First-principles data

formula & space group & observed & functional & volume [Å³/atom] \\
\hline
AuYSCl$_{2}$ & Pnma & - & DFT-r2SCAN & 24.3 \\
Y3Rh & Pnma & - & DFT-r2SCAN & 27.3 \\
Cr$_{2}$Si$_{2}$O$_{7}$ & C2/m & - & r2SCAN+U & 10.5 \\
Sn$_{2}$IrLi & Fm$\bar{3}$m & - & DFT-PBE & 18.0 \\
MnFeSi3 & Pcc2 & - & DFT-r2SCAN & 12.1 \\
VCl3 & R-3 & volume = 22.62 Å³/atom (diffraction) & r2SCAN+rVV10 & 22.3 \\
RbAlTeS & Cc & - & HSEsol & 33.1 \\
GaAgBr$_{4}$ & C222$_{1}$ & - & DFT-r2SCAN & 33.2 \\
La$_{2}$IBr$_{2}$ & C2/m & - & r2SCAN+rVV10 & 35.8 \\
In$_{3}$Cs$_{2}$Br$_{9}$ & P321 & - & r2SCAN+rVV10 & 33.2 \\
Mn$_{2}$La$_{9}$I$_{8}$ & P$\bar{3}$m1 & - & DFT-PBE & 31.6 \\
Ta$_{2}$LuBaN$_{5}$ & P4/mmm & - & DFT-r2SCAN & 13.8 \\